First-principles data

1. SrPd2SiAs (I4mm): HSE06 volume per atom 18.9 Å3/atom
2. MgYCo4 (F-43m): PBEsol (remark: without LO-TO splitting) highest phonon wavenumber at q = 0 (without LO–TO splitting) 297 cm^-1
3. Cd6S5Se (P31m): r²SCAN unit-cell edge length a 7.262 Å, lattice parameter c 6.817 Å, crystal density 4.874 g/cm³, average nearest-neighbor distance 2.553 Å
4. MgCd2SeSTe (Cm): r²SCAN min. optical phonon freq. at Γ (imag. as negative) 46.56 cm^-1
5. Mo4W5 (P-3m1), on the lattice of Ta4W5: r2SCAN+SOC electronic DOS in a window of about ±0.2 eV centered on the Fermi energy 0.480 states/eV per atom
6. Pb2CrO4 (I4/mmm): MVS magnetic moment per atom 0.29 μB per atom
7. Ti2ZnGa (P4/mmm): PBEsol bulk resistivity at room temperature 21.5 μΩ cm
8. TiAlNb2O8 (C222): HSE06 enthalpy of formation -2.87 eV atom⁻¹
9. Cr3Si-type V3Pt, -1.5% [110] uniaxial strain: HSE06 (remark: without LO-TO splitting) highest phonon wavenumber at q = 0 (without LO–TO splitting) 286 cm^-1
10. Nb2PtAu (I4/mmm): PET-OMat-S (machine-learned potential) min. optical phonon freq. at Γ (imag. as negative) 85.87 cm^-1
11. Pb2CdS2Se (P-3m1): PBEsol (remark: doubtful) static εr 83.3
12. Hf2CS (R3m): PBEsol (remark: doubtful) Drude plasma energy ħω_p along the c axis 1.335 eV, c-axis resistivity–mean free path product 127.0 10⁻¹⁶ Ω m²
13. NaMgHgSb (F-43m): PET-OMAD-S (machine-learned potential) isotropic aggregate VP 2.970 km/s, polycrystalline shear wave velocity 1.527 km/s, θD from elastic constants 178.0 K
14. ordered In0.6Ga0.4As (R3m), under biaxial strain of +3% in the (0001) plane: LDA strain energy 17.60 meV/atom, average in-plane stress (σxx + σyy)/2 (tensile > 0) 3.533 GPa
15. HfTa3Pd2Si4 (Cm): MACE-MPA-0 (machine-learned potential) polycrystalline shear wave velocity 3.141 km/s, θD from elastic constants 421.0 K
16. C2Cl4S2 (P21/c): HSE06+D3(BJ) volume per atom 22.1 Å3/atom
17. V3Se2 (I4/mmm): r2SCAN+rVV10 electronic DOS in a window of about ±0.2 eV centered on the Fermi energy 0.611 states/eV per atom
18. CsRbGeBr4 (I4mm), under biaxial strain of +2% in the (110) plane: r2SCAN+D3(BJ)-ATM volume per atom 38.2 Å3/atom
19. La2SeSO6Cl2 (Pm): r²SCAN crystal density 3.321 g/cm³, average nearest-neighbor distance 1.942 Å, unit-cell edge length a 5.683 Å, unit-cell parameter b 7.295 Å, lattice parameter c 6.715 Å, lattice angle β of the conventional cell 93.72 deg
20. S (P3221), -0.75% [0001] uniaxial strain: rVV10 (remark: doubtful: it relaxed to a cell whose proportions differ from the given one's by over 8%) volume per atom 23.8 Å3/atom; vs experiment: unstrained S (Fddd): volume 26.15 Å³/atom (293 K, diffraction)
21. Zn3Mg2STe4 (R3m): r2SCANh theoretical direct gap Eg,dir 1.454 eV
22. chalcopyrite AgAlS2, +1% [001] uniaxial strain: PBEsol volume per atom 20.7 Å3/atom; vs experiment: unstrained AgAlS2 (I-42d): volume 20.80 Å³/atom (diffraction)
23. IrCo2Ga3 (P4/mmm): HSE03 magnetic moment per atom 0.36 μB per atom
24. K2InBiI5Br (P1): HSE06 average bond length from I to its 4 closest atoms 3.436 Å
25. InGa4P2As3 (I-4m2): MACE-MPA-0 (machine-learned potential) volume per atom 23.7 Å3/atom
26. Rb2Cu2HfS4 (C222): HSE06 (remark: without LO-TO splitting) highest phonon wavenumber at q = 0 (without LO–TO splitting) 390 cm^-1
27. SrScAgTe3 (Cmcm): r²SCAN enthalpy of formation -1.29 eV atom⁻¹
28. wurtzite AlN, under +1.12% shear between [0001] and [11-20]: PBEsol min. optical phonon freq. at Γ (imag. as negative) 235.4 cm^-1, ⟨ε∞⟩ 4.564, n_avg (long-wavelength limit, mean over directions) 2.136; vs experiment: unstrained AlN (P63mc): electronic permittivity 4.6, refractive index 2.2
29. ordered Cs0.25Li0.75Cl (Cmmm): HLE16 ⟨ε∞⟩ 2.273, n_avg (long-wavelength limit, mean over directions) 1.508
30. TiSi3C4 (P-4m2): PBEsol min. optical phonon freq. at Γ (imag. as negative) 175.2 cm^-1
31. A-type Y2O3, under 8 GPa: HSE06 theoretical band gap Eg 5.86 eV; vs experiment: Y2O3 (Ia-3) at ambient pressure: band gap 5.6 eV (approximate)
32. Kr (P63/mmc), under 3 GPa: LDA theoretical band gap Eg 7.12 eV; vs experiment: Kr (solid) at ambient pressure: band gap 11.6 eV (ionization to conduction band bottom)